DFT results

We ran r2SCAN+rVV10 on WSBr4 (space group I4) and found that its formation energy is -0.55 eV per atom.
We ran HSE06 on Li2NaPS4 (space group P-42m) and found that its formation energy is -1.03 eV per atom.
When LiCoGe (space group P4/nmm) is calculated with r2SCAN, the formation energy is -0.23 eV per atom.
We ran r2SCAN on BeNi8ThSi4 (space group I4/mcm) and found that its formation energy is -0.65 eV per atom.
We ran r2SCAN on CmF4 (space group Imma) and found that its formation energy is -3.42 eV per atom.
We ran HSE06 on AgLiRb4O4 (space group C2/m) and found that its formation energy is -0.89 eV per atom.
When CoLa2PbO6 (space group P21/c) is calculated with r2SCAN, the formation energy is -2.40 eV per atom.
We ran r2SCAN on MoK2O4 (space group P-3m1) and found that its formation energy is -2.25 eV per atom. In experiments on MoK2O4 (monoclinic, C2/m), the formation enthalpy is -1499 kJ/mol.
When CrNaBr3 (space group P-1) is calculated with r2SCAN+rVV10, the formation energy is -1.27 eV per atom.
We ran r2SCAN+rVV10 on PbSe (space group I41/amd) and found that its formation energy is -0.63 eV per atom. In the lab, PbSe (Fm-3m) shows a formation enthalpy of -102.9 kJ/mol (298 K).
When AgS4 (space group C2/c) is calculated with PBE, the formation energy is 0.03 eV per atom.
When WO3 (space group Fd-3m) is calculated with r2SCAN, the formation energy is -2.26 eV per atom. As measured, WO3 (P21/c) has a formation enthalpy of -842.9 kJ/mol, or -2.184 eV/atom.
When Mn2TaTi4Si (space group I4/mcm) is calculated with r2SCAN, the formation energy is -0.23 eV per atom.
We ran r2SCAN on TlB2F7 (space group Pa-3) and found that its formation energy is -2.88 eV per atom.
We ran r2SCAN+rVV10 on Eu2H3S3Cl (space group Pm) and found that its formation energy is -1.33 eV per atom.
We ran r2SCAN on Y3BC3 (space group Cmcm) and found that its formation energy is -0.58 eV per atom.
We ran r2SCAN+rVV10 on OsSbTe (space group P21/c) and found that its formation energy is -0.14 eV per atom.
When BaCd(SO4)2 (space group C2) is calculated with HSE06, the formation energy is -1.89 eV per atom.
We ran r2SCAN on Ba3IrC3N3 (space group P-6) and found that its formation energy is -0.58 eV per atom.
We ran r2SCAN on cubic RuBaO3 (treated as non-magnetic) and found that its formation energy is -1.96 eV per atom.
When Rb3HSe2O8 (space group C2/c) is calculated with r2SCAN+rVV10, the formation energy is -1.42 eV per atom.
When CrSrTeO6 (space group C2) is calculated with r2SCAN+U, the formation energy is -2.09 eV per atom.
When Fe2LiN2 (space group Cc) is calculated with r2SCAN, the formation energy is -0.19 eV per atom.
When Co2Fe2CaB4 (space group P-4) is calculated with r2SCAN, the formation energy is -0.29 eV per atom.